Computed values

crystal & space group & case & functional & remark & calculated E_g [eV] & measured \\
\hline
lonsdaleite (carbon) & - & (10-11) surface, 4.8 Å film, hydrogen-capped & HSE06@PBE & - & 3.90 & bulk C (phase not stated): band gap = 5.3 eV \\
Sr2Ca2SiGe & #31 & (100) surface, 7.4 Å film & GGA-PBE & doubtful: the gap is so narrow that the bands may be crossed or inverted & 0.08 & - \\
AlBN2 & R3m & - & revPBE & - & 3.24 & - \\
Si3CGe2 & P3m1 & (11-20) surface, 3.6 Å film & AM05 & - & 0.53 & - \\
CsAuBr3 perovskite & #139 & (100) surface, 11.9 Å film & revTPSS & - & 1.00 & bulk CsAuBr3 (I4/mmm): band gap = 1.6 eV \\
GeSi3 & #160 & (11-20) surface, 7.8 Å film, hydrogen-capped & HSE06@PBE & - & 1.82 & - \\
Mo3Al3Si2Ge & #5 & - & GGA-PBEsol & - & 0.00 & - \\
In3NAs2 & #44 & (100) surface, 6.0 Å film & GGA-PBE & - & 0.67 & - \\
Mg2ZnCl6 & #12 & - & PBE+D3 & - & 4.59 & - \\
Cs2PbSnI4Br2 & #47 & - & HSE03 & - & 0.83 & - \\
hexagonal gallium phosphide & - & - & GGA-PBEsol & - & 1.24 & GaP (wurtzite, P63mc): band gap = 2.13 eV (nanostructure, 4 K) \\
B1 aluminum nitride & - & (001) surface, 10.1 Å film & r²SCAN & - & 3.84 & bulk AlN (adamantine, P63mc): band gap = 6.2 eV (300 K) \\